DFT results

Calculations on TaMo2C2 (space group C2/m, no. 12) with r2SCAN meta-GGA yield a Debye temperature from elastic constants of 470.3 K.
With HSE06 hybrid DFT, we obtain for Se substituting for Cl in a sheet of ZrBrCl (8.33% Se) a total spin moment per cell of 1 μ_B and a largest single-site spin moment (m_max) of 0.498 μ_B.
With r2SCAN+D3(BJ)-ATM+SOC, we obtain for SrPdSb (space group P-6m2, no. 187) a theoretical electronic band gap of 0.00 eV.
Calculations on ReW2Ni12 (space group I4/m) with HSE06 hybrid DFT yield an E_f of 0.07 eV/atom.
In experiments on undoped GeBi2Te4 (R-3m), the band gap is 0.2 eV. With HSE06 hybrid DFT, we obtain for Ti substituting for Bi in GeBi2Te4 (space group R-3m) (1 in 8) (remark: doubtful) a theoretical widest DOS gap near the Fermi level EF of 1.017 eV.
With SevenNet-l3i5 (machine-learned potential), we obtain for Mg2MnPd3 (space group P-3m1, no. 164) (remark: not the ground state; without LO-TO splitting) a highest phonon wavenumber at q = 0 (without LO–TO splitting) of 256 1/cm.
With MACE-MPA-0 (machine-learned potential), we obtain for a neutral Sn-on-Pt antisite in Sn2Pt2S7Te (space group Cm) (24-atom cell, from the pure elements) a formation enthalpy of 0.08 eV.
As measured, bulk Pt3In (Cu3Au type, Pm-3m) has a band gap of 0 eV (a metal, no gap). With HSE06 hybrid DFT, we obtain for a (100)-oriented Pt3In surface (space group I4/mmm, no. 139) (d_slab = 8.1 Å) a theoretical electronic band gap of 0.00 eV.